Calculated properties

AlBN2 (Cm), +1% biaxial strain in the (010) plane, other dimensions held / HSE12 / calculated band gap: 3.9 eV
tetragonal scheelite BiVO$_{4}$, +1.5% biaxial strain in the (110) plane / HSE06 hybrid DFT / calculated band gap: 3.4 eV
MgGeO$_{3}$ (#12) / HSE06 hybrid DFT / calculated band gap: 4.8 eV; vs expt.: MgGeO3 (Pbca): optical gap 5.68 eV (polycrystal, 295 K, diffuse reflectance)
MnRuNiGa (I-4m2) / HSE06 hybrid DFT / calculated band gap: 0.0 eV
Sr$_{2}$CaInN (#123) / r2SCAN meta-GGA / calculated band gap: 0.0 eV
HfNb$_{2}$ (#63) / HSE06 hybrid DFT / calculated band gap: 0.0 eV
BSeF (P3m1) / DFT-LDA / calculated band gap: 3.1 eV
ordered NiGa$_{0.5}$Al$_{0.5}$ (#194) / DFT-LDA / calculated band gap: 0.0 eV
NbW$_{3}$ (#71), at 6 GPa / HSE06 hybrid DFT / calculated band gap: 0.0 eV
wurtzite CdS (P63mc) / GLLB-SC / calculated band gap: 2.4 eV; vs expt.: band gap 2.42 eV
AuCuGa$_{2}$O$_{4}$ (#187), at 4 GPa / r2SCANh / calculated band gap: 1.5 eV
NaSmO$_{2}$ (#141) / HSE06 hybrid DFT / calculated band gap: 0.0 eV
LuBr$_{2}$I (#63) / PBE0-1/3 / calculated band gap: 4.8 eV
Ta2W4Mo (R-3m), +1.6% uniaxial strain along [0001] / HSE06 hybrid DFT / calculated band gap: 0.0 eV
Zn$_{2}$SiO$_{4}$ (#164) / r2SCAN meta-GGA / calculated band gap: 3.1 eV; vs expt.: Zn2SiO4 (willemite, R-3): band gap 5.4 eV
MgHf$_{2}$Ir (#225) / r2SCAN meta-GGA / calculated band gap: 0.0 eV
CaNbNO$_{2}$ (#108), on the lattice of SrNbNO2 / HSE06 hybrid DFT / calculated band gap: 2.9 eV; vs expt.: unstrained CaNbNO2 (alloy, Pnma): band gap 2.16 eV (diffuse reflectance)
In2O3 (Pbcn), +3% biaxial strain in the (010) plane / PBE0-1/3 / calculated band gap: 3.8 eV; vs expt.: unstrained In2O3 (cubic, Ia-3): band gap 2.8 eV
ordered VSe$_{1.5}$Te$_{0.5}$ (#187) / GGA-PBEsol / calculated band gap: 0.0 eV
HfZr$_{2}$CN$_{2}$ (#71) / HSE06 hybrid DFT / calculated band gap: 0.0 eV
beryllium mercury zinc sulfide (BeHgZn2S4) (R3m, No. 160), +1.5% strain along [1-100], no Poisson relaxation / HSE06 hybrid DFT / calculated band gap: 2.0 eV
Ga5C3N (P63mc), on the lattice of Al5C3N / WC / calculated band gap: 0.5 eV
MgCd$_{2}$S$_{2}$Te (#156), at 6 GPa / GW (G₀W₀@PBE) / calculated band gap: 0.8 eV
HfNb$_{2}$TaC$_{4}$ (#10) / HSE06 hybrid DFT / calculated band gap: 0.0 eV
Mg$_{5}$ZnO$_{6}$ (#164), at 20 GPa / DFT-LDA / calculated band gap: 4.3 eV
RaB$_{2}$H$_{6}$ (#160) / GGA-PBEsol / calculated band gap: 3.7 eV
ordered Mg$_{0.5}$Zn$_{0.5}$O (#156) / WC / calculated band gap: 1.7 eV; vs expt.: Mg0.5Zn0.5O (alloy, P63mc): band gap 4.5 eV (film)
stannite Cu$_{2}$ZnSiTe$_{4}$, at 6 GPa / MS1 / calculated band gap: 0.6 eV; vs expt.: Cu2ZnSiTe4 (stannite, I-42m) at ambient pressure: band gap 1.47 eV (300 K, direct)
Na2H2ClF3 (Pm), +3% biaxial strain in the (001) plane / HSE06 hybrid DFT / calculated band gap: 6.3 eV
ZnCdSSe (#8), at 1.5 GPa / evGW@r2SCAN / calculated band gap: 2.7 eV; vs expt.: Cd0.5Zn0.5S0.5Se0.5 (wurtzite, P63mc): band gap 2.45 eV (film, 300 K, optical transmission)
SrVNO$_{2}$ (#99), on the lattice of SrNbNO2 / r2SCAN meta-GGA / calculated band gap: 1.1 eV
beta-AuSe (C2/m), +0.5% uniaxial strain along [001] / HISS+SOC (remark: doubtful) / calculated band gap: 0.4 eV; vs expt.: unstrained AuSe (β, C2/m): band gap 0.7 eV (bulk)